Pt2SiGe2 (Cm) was studied in DFT-PBEsol, where its bulk modulus B equals 103 GPa. WNiPd3 (Cm) was studied in DFT-PBEsol, where its cell volume per atom equals 14 Å^3/atom. 3R-MoSSe (+1.5% isotropic strain within the (0001) plane) was studied in PBEsol on HSE06 bands+SOC, where its 300 K electron mobility, perpendicular to the plane of strain equals 0.217 cm²/Vs, its one-third of the trace of the hole mobility tensor at 300 K equals 244.3 cm²/Vs, its mean mobility of holes parallel to the strained plane at 300 K equals 314.4 cm²/Vs and its out-of-plane hole mobility at 300 K (normal to the strain plane) equals 104.0 cm²/Vs. Within DFT (r2SCAN), BaCF (C2/m) (+1.2% isotropic strain within the (001) plane) is found to have a frequency of the lowest Γ-point optical mode (negative values denote imaginary frequencies) of 56.08 cm⁻¹, an average electronic part of the relative permittivity of 2.771 and a polarization-averaged long-wavelength refractive index of 1.665. BeZnSnPbBi4 (I-4) was studied in PET-OMat-S (machine-learned potential), where its stiffness matrix element C44 equals 20.79 GPa, its Voigt-Reuss-Hill Poisson ratio ν_VRH equals 0.308, its aggregate compressional wave velocity VP equals 2.719 km/s, its aggregate shear-wave velocity VS equals 1.433 km/s and its Debye characteristic temperature from elastic data equals 146.4 K. Within SOGGA, TiTa7 (P4/mmm) is found to have a DOS near EF (about ±0.2 eV) of 1.504 states/eV per atom. ferroelectric orthorhombic HfO2 (+2% isotropic strain within the (100) plane) was studied in SCAN+rVV10, where its calculated Eg equals 4.7 eV. Experimentally, unstrained HfO2 (phase not stated) has a band gap of 5.8 eV (approximate). Within optPBE-vdW, LiZnBO3 (P-1) is found to have a calculated Eg^dir of 4.057 eV. Within DFT (LDA), Nb5Mo3 (P4/mmm) ((100)-plane biaxial strain: +2%, cell clamped out of plane) is found to have a DOS near EF (about ±0.2 eV) of 0.840 states/eV per atom. Ba3SiSe3SO (Cm) was studied in DFT-PBEsol, where its cell volume per atom equals 29 Å^3/atom. Within DFT (LDA), rock-salt BaO (Fm-3m) (-1.2% biaxial strain in the (001) plane) is found to have a frequency of the lowest Γ-point optical mode (negative values denote imaginary frequencies) of 46.53 cm⁻¹, an average electronic part of the relative permittivity of 4.326, a polarization-averaged long-wavelength refractive index of 2.080 and a birefringence n∥ − n⊥ relative to the optic axis of -0.014. As measured, unstrained BaO (Fm-3m) has an electronic permittivity of 3.83 and a refractive index of 1.98 (at 589.3 nm, 293 K). rock salt AlN was studied in PET-OMat-S (machine-learned potential), where its cell volume per atom equals 8 Å^3/atom. In the lab, AlN (P63mc) shows a volume of 10.43 Å³/atom (diffraction). Sr2Ir2GaSn (P4mm) was studied in hybrid DFT (HSE06), where its calculated Eg equals 0.0 eV. Cu3In3SeS5 (P31m) was studied in PET-OMat-S (machine-learned potential), where its ΔEf equals -0.4 eV per atom. Within hybrid DFT (HSE06), PdIrGe (P63mc) is found to have a cell volume per atom of 15 Å^3/atom. Within PET-MAD-S 1.6+D3(BJ) (machine-learned potential), SiBr4 (I-42m) is found to have a cell volume per atom of 34 Å^3/atom. In the lab, SiBr4 (P21/c) shows a volume of 33.91 Å³/atom (147 K, diffraction).